Bi3GdSr in Pnna, No. 52 was studied in PBE+U, where its formation enthalpy equals -0.66 eV per atom.
Within MACE-MPA-0 (machine-learned potential), Zn2CdMgTe4 in Cm, No. 8 is found to have a softest optical mode frequency at q = 0 (negative if unstable) of 33.66 1/cm.
Hf3ZrO8 in C222, No. 21 was studied in DFT (PBEsol), where its V/N equals 13.9 Å^3/atom.
Within DFT (PBE), PbNa2NP in P4/mmm, No. 123 (remark: without LO-TO splitting) is found to have a highest-frequency Γ mode without LO–TO splitting of 427 1/cm.
Within DFT-LDA, As4S3Te3 in C2/m, No. 12 (remark: doubtful: it includes the strain energy of another functional's geometry) is found to have a formation enthalpy of -0.06 eV per atom.
Within PBE+U, MnPdLiF6 in P4_2nm, No. 102 is found to have a maximum local spin moment of 4.590 μ_B.
Within DFT (PBEsol), CdCO in I2_12_12_1, No. 24 (under biaxial strain of +2% in the (001) plane) (remark: doubtful) is found to have a D(E) averaged from about 0.2 eV below to about 0.2 eV above E_F of 0.071 states/eV per atom.
Within MACE-MPA-0 (machine-learned potential), InAlN2 in I-42d is found to have a formation enthalpy of -0.69 eV per atom.
Within HSE06 hybrid DFT, a freestanding sheet of TiBr2 (uniaxial Δa/a_0 = +1.2%, with a the shortest lattice vector) is found to have a conduction band minimum below the vacuum level of 4.16 eV.
Within DFT (PBE), Ta3SbO10 in Pm, No. 6 is found to have an average electron effective mass of 0.63 mₑ.
In3Zn2RhCe in P-4m2, No. 115 was studied in MACE-MPA-0 (machine-learned potential) (remark: without LO-TO splitting), where its highest-frequency Γ mode without LO–TO splitting equals 190 1/cm.
Within PBE+rVV10L, 1T-RhTe2 in P-3m1 (-2.4% biaxial strain in the (0001) plane) is found to have a computed energy band gap of 0.00 eV. In experiments on unstrained RhTe2 (phase not stated), the band gap is 0 eV (a metal, no gap).
Within DFT-LDA, rock-salt PbSe in Fm-3m, No. 225 (under biaxial strain of +1% in the (111) plane) is found to have a V/N of 27.7 Å^3/atom. Experiment gives unstrained PbSe (Fm-3m) a volume of 28.67 Å³/atom (298 K, diffraction).
Co21Ni2B6 in Fm-3m, No. 225 was studied in MACE-MPA-0 (machine-learned potential), where its longitudinal sound velocity v_l (polycrystalline) equals 6.561 km/s, its shear sound speed (polycrystalline) equals 3.416 km/s and its elastic-constant Debye temperature T_D equals 532.0 K.
Within DFT (PBE), AlLaS3 in I-4m2, No. 119 is found to have a formation enthalpy of -1.50 eV per atom.
Within DFT (PBEsol), Ta2La3N3O4 in I-4m2, No. 119 is found to have a D(E) averaged from about 0.4 eV below to about 0.4 eV above E_F of 0.259 states/eV per atom.
NiCo5Cu2 in P4/mmm, No. 123 was studied in EAM (force field), where its C44 equals 99.16 GPa, its isotropic Poisson ratio (VRH) equals 0.322, its longitudinal sound velocity v_l (polycrystalline) equals 5.287 km/s, its shear sound speed (polycrystalline) equals 2.708 km/s and its elastic-constant Debye temperature T_D equals 402.8 K.
Ti2BiNaO6 in P4/mmm, No. 123 was studied in DFT-LDA, where its average electron effective mass equals 0.67 mₑ.
Within HSE06@PBE, a freestanding sheet of GaTe (strained +0.75% along both in-plane axes) is found to have a computed lowest direct band-gap energy E_dir of 2.163 eV.
Within revPBE+D3(BJ), theta-Al2O3 in C2/m (-1% biaxial strain in the (001) plane) is found to have a V/N of 9.2 Å^3/atom. As measured, unstrained Al2O3 (C2/m) has a volume of 9.37 Å³/atom (diffraction).
Cd2STe in P3m1, No. 156 (under biaxial strain of +3% in the (0001) plane) was studied in MACE-MPA-0 (machine-learned potential), where its strain energy equals 11.14 meV per atom and its average of the two in-plane principal stresses (tension taken as positive) equals 1.825 GPa.
Within PET-OMAD-S (machine-learned potential), Sn5STe4 in I4/mmm, No. 139 (under biaxial strain of -0.5% in the (001) plane) is found to have a V/N of 29.3 Å^3/atom.
A sheet of Sn2SSe was studied in DFT (PBEsol) (remark: doubtful: the k-points may have missed a band edge, or a crossing of bands), where its conduction band minimum below the vacuum level equals 3.25 eV.
Cu2YLaSb4 in P4mm, No. 99 (under biaxial strain of +1.2% in the (110) plane) was studied in SevenNet-l3i5 (machine-learned potential), where its V/N equals 24.4 Å^3/atom.
ZnO in P4/nmm, No. 129 was studied in DFT-LDA (remark: doubtful), where its D(E) averaged from about 0.2 eV below to about 0.2 eV above E_F equals 0.054 states/eV per atom.
LiNbO3-type ZnGeO3 in R3c, No. 161 (under biaxial strain of -2% in the (0001) plane) was studied in PBE+D3, where its harmonic mean of the directional hole effective masses equals 2.119 mₑ, its strain energy equals 11.12 meV per atom and its average of the two in-plane principal stresses (tension taken as positive) equals -9.159 GPa.
Within DFT-LDA, Mo2W3 in Fmmm, No. 69 (under biaxial strain of -1.2% in the (100) plane) is found to have a D(E) averaged from about 0.2 eV below to about 0.2 eV above E_F of 0.514 states/eV per atom.
double perovskite MoCrSr2O6 in Fm-3m, No. 225 was studied in LDA+U (remark: doubtful), where its total magnetic moment per atom equals 0.20 μB per atom.
GdLuO3 in P3m1, No. 156 was studied in HSE03 (remark: doubtful: the k-points may have missed a band edge, or a crossing of bands), where its computed energy band gap equals 5.53 eV.
Within EAM (force field), Ni5PtFe2 in Pmmm, No. 47 (under biaxial strain of -2% in the (001) plane) is found to have a V/N of 11.2 Å^3/atom.
Al3BiLa2O9 in P-3m1, No. 164 was studied in DFT (PBE), where its G_H equals 120.3 GPa, its E_VRH equals 298.1 GPa, its C11 equals 367.7 GPa, its C12 equals 109.9 GPa and its C13 equals 92.91 GPa.
Within PET-OMat-S (machine-learned potential), wurtzite SiC (ε_[11-20] = -0.75%, uniaxial) is found to have a strain energy of 0.900 meV per atom and a σ_uniaxial (tensile > 0) of -3.618 GPa.